Simulation summary

crystal  symmetry  case  expt.  method  remark  calculated Eg [eV]
copper ditelluride  Pnnm  -  CuTe2 (Pa-3): band gap = 0 eV (a metal, no gap)  HSE06  -  0.00
Y3Sb2Te  P-3m1  -  -  LDA  -  0.00
RbNaMgO2  C2/c  at 10 GPa  -  MVS  -  4.65
SrGeO2  Pmmn  -  -  HSE06  -  2.92
Ga2AlPSb2  P3m1  +2% biaxial strain in the (10-10) plane  -  PBEsol  -  0.00
Zr2NbC2N  P-3m1  -  -  vdW-DF-cx  -  0.00
Ba2SrIn2AsP3  Cm  -  -  HSE06  -  0.91
Ca2EuLa3Zn3In3  Imm2  -  -  PBEsol+D3(BJ)+U  -  0.00
SiSn  P-6m2  +2% biaxial strain in the (0001) plane, other dimensions held  -  WC  -  0.00
GeSi3O8  Cmmm  -  -  PBEsol  -  3.87
lutetium oxybromide  P4/nmm  -  -  DSH  -  6.62
Ag2VAsO6  P-1  -  -  PBEsol  -  1.22
Mo3SnS6Se2  P3m1  -  -  rVV10  -  0.00
TiCoS2  P-31m  -  -  HSE06  -  0.00
ScTi2Zn6  P6/mmm  on the lattice of ScZr2Zn6  -  TM  doubtful: the cell isn't fully relaxed  0.00
2H-barium nickelate  -  +3% biaxial strain in the (0001) plane  -  r2SCAN50  -  6.08
Ca2ICl3  Cm  -  -  DD-r2SCANH  -  6.99
CGe2Si5  P3m1  +1.5% shear strain between [11-20] and [1-100]  -  WC  -  0.00
Rb2AuLiSe2  C2/m  -  -  HSE06  -  2.74
YZrCu  P4/nmm  -  -  HSE06  -  0.00
Zn2SeTe  I-42d  -  ZnSe0.5Te0.5 (alloy, F-43m): band gap = 2.3 eV  r2SCAN+D3(BJ)+SOC  -  1.63
ZnAgGaTe3  Cm  -  -  WC  doubtful: the gap is so narrow that the bands may be crossed or inverted  0.02
AuO  P42/mmc  -  -  PBEsol  -  0.00
YCu  P63/mmc  -  YCu (B2 (CsCl type), Pm-3m): band gap = 0 eV (a metal, no gap)  HSE06  -  0.00